r2SCAN run on CaHf4N5 (R-3m) finished: heat of formation = -1.87 eV/atom
PBEsol run on V3CAs (#63), compare: mixture finished: PBEsol equilibrium volume = 11.73 Å^3/atom, formation energy calculated with the PBEsol functional = -0.596 eV/atom; vs measured: volume 12.21 Å³/atom (diffraction)
r2SCAN run on ditungsten boride (#140) finished: net spin moment = 0.00 μ_B/atom
r2SCAN run on FeSi-type GaPd finished: ρ(300 K) = 14.5 micro-ohm cm
r2SCAN run on Lu2AsO4N3 (#2) finished: ε_∞ = 3.69
Boltzmann equation in PET-MAD, on a structure that the potential relaxed and DFT didn't run on TiCu4Te3Se (#160), temperature: 300 finished: average lattice thermal conductivity at room temperature from the Boltzmann transport equation with a machine-learned potential = 4.16 W/m-K, largest principal value of the lattice thermal conductivity tensor at room temperature (machine learning interatomic potential, phonon BTE) = 4.18 W/m-K, lattice contribution to the thermal conductivity at room temperature, minimized over direction (Boltzmann equation, ML interatomic potential) = 4.15 W/m-K, lattice thermal conductivity anisotropy ratio κ_max/κ_min at room temperature (BTE, machine-learned potential) = 1.01, MLIP-BTE average κ_lat at room temperature with no isotope scattering = 4.19 W/m-K, average phonon linewidth-to-frequency ratio at room temperature from the Boltzmann transport equation with a machine-learned interatomic potential = 2.3 %
r2SCAN run on Al2GaSc (#123) finished: heat of formation = -0.49 eV/atom
PBEsol run on CsCl-type CdHo finished: isochoric thermal pressure coefficient γ_V at room temperature calculated with PBEsol = 2.25 MPa/K, magnitude of (∂P/∂T)_V at room temperature from PBEsol = 2.25 MPa/K